First-principles data

## La-Ni compound LaNi in Cmcm, -1% equibiaxial strain in (001)
r²SCAN results
lattice constant a: 3.784 Å
b: 10.89 Å
lattice parameter c: 4.379 Å
D$_{calc}$: 7.270 g cm⁻³
mean nearest-neighbor separation: 2.832 Å
shortest La nearest-neighbour distance: 2.944 Å
observed: LaNi (Cmcm): a = 3.907, b = 10.81, c = 4.396 Å (on the paper's own axes)

## zirconium trisulfide in P2$_1$/m, under uniaxial strain of -1.5% in the [001] direction
r²SCAN+D3(BJ) results
elastic strain energy: 0.811 meV per atom
tension-positive uniaxial stress: -0.773 GPa

## Mg2Sc3AlO8 in R-3m
PBEsol results
cell volume per atom: 11 A^3/atom

## Sn3Ge12Pb in P3m1, +0.5% uniaxial strain along [11-20]
r²SCAN+D3(BJ) results
theoretical band gap: 0.0 eV

## HfZr2PdNi3Sb4 in Pm, +1.6% biaxial strain in the (001) plane
r²SCAN results
cell volume per atom: 20 A^3/atom

## Ni5Ag4 in I4/mmm
r²SCAN results
magnetization M: 0.3 Bohr magnetons per atom

## niobium gallium carbide in R$\bar{3}$m
HSE06 results
bulk modulus: 176 GPa

## Mo-Al compound Mo$_5$Al$_2$ in R$\bar{3}$m
PBEsol results
DOS within ~0.2 eV of E$_F$: 0.636 states/eV per atom